{"formula": "ordered W0.75Mo0.25Se2", "sg": "Pmm2", "case": "uniaxial strain ε = -3% along [010]", "xc": "HSE06@PBE", "calculated E_g^dir [eV]": 1.452}
{"formula": "ordered Mg0.5Zn0.5O", "sg": "P4/mmm", "case": "(001) in-plane biaxial strain of +0.75%", "xc": "GW (G₀W₀@PBE)", "calculated E_g^dir [eV]": 4.495, "observed": "Mg0.5Zn0.5O (alloy, P63mc): band gap 4.5 eV (film)"}
{"formula": "CsCu2I3", "sg": "Cmcm", "case": "(010) in-plane biaxial strain of +2.25%", "xc": "HSE06", "calculated E_g^dir [eV]": 3.441}
{"formula": "YInTe2Cl2", "case": "atomically thin sheet, biaxial in-plane strain ε = +1.2%", "xc": "PBEsol", "calculated E_g^dir [eV]": 1.823}
{"formula": "InAl3Sb2As2", "sg": "C2", "xc": "PBEsol", "calculated E_g^dir [eV]": 1.038}
{"formula": "CsAuSe", "sg": "Cmcm", "xc": "PBE0@PBE", "calculated E_g^dir [eV]": 3.508}
{"formula": "Mg2CdZnO4", "sg": "P4/mmm", "xc": "PBEsol", "remark": "doubtful: the gap is so narrow that the bands may be crossed or inverted", "calculated E_g^dir [eV]": 2.256}
{"formula": "TlAlSb2", "sg": "P-4m2", "case": "+1.5% shear strain between [100] and [001]", "xc": "PBE0", "remark": "doubtful: the k-mesh, or the interpolation on it, may be too coarse", "calculated E_g^dir [eV]": 0.905}
{"formula": "Mg8S4Se3Te", "sg": "P3m1", "case": "(0001) in-plane biaxial strain of +2.25%", "xc": "PBEsol+D3", "calculated E_g^dir [eV]": 1.294}
{"formula": "HfZrTi2O8", "sg": "Pm", "case": "uniaxial strain ε = +2% along [001]", "xc": "HSE06", "calculated E_g^dir [eV]": 5.060}
{"formula": "ordered MgS0.5Se0.5", "sg": "P3m1", "xc": "HSE06", "calculated E_g^dir [eV]": 3.895}
{"formula": "PbCdSe2", "sg": "R-3m", "xc": "HSE06", "calculated E_g^dir [eV]": 1.315}
{"formula": "In2GaAlO6", "sg": "P-6m2", "case": "(11-20) in-plane biaxial strain of +2%", "xc": "GW (G₀W₀@PBE)", "calculated E_g^dir [eV]": 3.475}
{"formula": "BaS2", "sg": "C2/c", "xc": "AM05", "calculated E_g^dir [eV]": 1.627}
{"formula": "alpha-berlinite (AlPO4)", "case": "[0001], [11-20] shear strain component = +2.25%", "xc": "HSE06@PBE", "calculated E_g^dir [eV]": 7.559}
{"formula": "SnWO5", "sg": "Pm", "case": "(001) in-plane biaxial strain of +1.5%", "xc": "GLLB-SC", "calculated E_g^dir [eV]": 2.272}
{"formula": "HfSiC2", "sg": "R3m", "case": "under 9 GPa pressure", "xc": "SCAN", "calculated E_g^dir [eV]": 1.542}
{"formula": "AlB3N4", "sg": "Imm2", "xc": "GLLB-SC", "calculated E_g^dir [eV]": 5.176}
{"formula": "ordered W0.5Mo0.5Te2", "case": "atomically thin sheet", "xc": "PBE0@PBE", "calculated E_g^dir [eV]": 2.255}
{"formula": "GeSiN2O", "sg": "Cm", "case": "uniaxial strain ε = +2% along [010]", "xc": "HSE06@PBE", "calculated E_g^dir [eV]": 4.777}
{"formula": "ordered GeS0.5Se0.5", "case": "atomically thin sheet, biaxial in-plane strain ε = +2%", "xc": "HSE06", "calculated E_g^dir [eV]": 1.694}
{"formula": "ordered Ge0.25Si0.75O2", "sg": "Cmmm", "case": "(001) in-plane biaxial strain of +1.5%", "xc": "GLLB-SC", "calculated E_g^dir [eV]": 6.222}
{"formula": "LiLaV2O7", "sg": "I-4m2", "xc": "PBE0", "calculated E_g^dir [eV]": 2.510}
{"formula": "willemite-II Si3N4", "case": "under 6 GPa pressure", "xc": "LDA", "calculated E_g^dir [eV]": 4.185, "observed": "Si3N4 (Fd-3m) at ambient pressure: band gap 4.85 eV (powder, soft X-ray emission and absorption)"}